First-principles data

When hexagonal Ba2TaMoO6 (P-6m2) is calculated with r2SCAN, the density is 7.33 g/cm³, the energy above competing phases is 70 meV/atom and the cohesive energy is 6.39 eV/atom.

When monoclinic LiCuCrF6 (C2) is calculated with r2SCAN+U, the volume is 10.5 Å³/atom.

We ran PBE on rhombohedral Tm2S3 (R-3c) (remark: 4f moments left out) and found that its net magnetic moment is 0.00 μB/atom.

When BiInIr2S6 (R3) (no spin) is calculated with r2SCAN, the volume is 20.6 Å³/atom.

We ran PBE on orthorhombic K2Mn3S4 (Ibam) and found that its largest atomic moment is 3.73 μB, its magnetisation is 0.00 T and its lead of parallel spins over the best other order is -528 meV per magnetic atom.

We ran r2SCAN+rVV10 on tetragonal CdFe2S4 (I-4) and found that its density is 3.81 g/cm³, its energy above competing phases is 58 meV/atom and its cohesive energy is 3.92 eV/atom.

When tetragonal MnAs (P4/nmm) is calculated with r2SCAN, the density is 4.95 g/cm³, the energy above competing phases is 269 meV/atom, the cohesive energy is 3.23 eV/atom and the states at Fermi level is 0.19 per eV per atom. As measured, MnAs (P63/mmc) has a density of 6.18 g/cm³.

When orthorhombic TiTaCo (Fddd) is calculated with PBE, the volume is 15.2 Å³/atom.

We ran r2SCAN on cubic MgIrZn2 (Fm-3m) and found that its density is 10.00 g/cm³, its cohesive energy is 3.25 eV/atom and its states at Fermi level is 0.36 per eV per atom.

When monoclinic Li4BaMgTe4 (P2/m) is calculated with HSEsol, the net magnetic moment is 0.00 μB/atom.

When tetragonal Hf5Os4Ir (P4/mmm) is calculated with PBE, the volume is 17.4 Å³/atom.

When triclinic FeCl3 (P-1) is calculated with r2SCAN+rVV10, the volume is 22.6 Å³/atom. Measurements on FeCl3 (R-3) find a volume of 23.12 Å³/atom (diffraction).